Q: What does r2SCAN give for rhombohedral Ag1 Mo6 S6 Se2 in R-3?
A: The average volume per atom is 18.8 Å³ per atom.

Task: estimate the HSE06 result for monoclinic B2 Cs1 O6 Ta1 in Cm.
Answer: average volume per atom 14.7 Å³ per atom
In experiments on B2 Cs1 O6 Ta1 (Pmn21), the volume is 14.41 Å³/atom (diffraction).

Q: What does r2SCAN give for hexagonal P5 Re1 W4 in P-6m2?
A: The average volume per atom is 14.4 Å³ per atom.

Q: What does r2SCAN+rVV10 give for H2O in Cmc21?
A: The average volume per atom is 9.9 Å³ per atom.
When it is measured, the volume is 10.72 Å³/atom (diffraction).